Simulation summary

Cs2AgF5 [P4/mmm] by HSE12s → volume 23.0 Å³/atom
K4CuP2S8 [P-1] by DFT (r2SCAN) → volume 26.2 Å³/atom
W2Co6AlCu3 [I4mm] by DFT (r2SCAN) (remark: doubtful) → volume 12.1 Å³/atom
SrYSi [I4/mmm] by PET-OMAD-S (machine-learned potential) → volume 29.0 Å³/atom
Sb3AlNAs3 [Cm], +1.5% biaxial strain in the (001) plane by DFT-PBEsol → volume 24.4 Å³/atom
La3H2FCl6 [Cm] by r2SCAN+rVV10 → volume 23.1 Å³/atom
D019 WIr3 [P63/mmc] by r2SCAN-L → volume 14.7 Å³/atom; vs measured: volume 14.35 Å³/atom (diffraction)
CuCdGaS3 [Cm], (001) in-plane biaxial strain of -1.5% by DFT-PBEsol → volume 20.0 Å³/atom
ScW2B4 [Immm] by DFT (LDA) → volume 9.7 Å³/atom
GaAlP2 [R3m] by WC → volume 20.6 Å³/atom
Tl2ThSnS4 [P2/m] by PET-MAD-S 1.6 (machine-learned potential) → volume 28.1 Å³/atom
Ca2BN2I [R-3m] by DFT (LDA) → volume 18.9 Å³/atom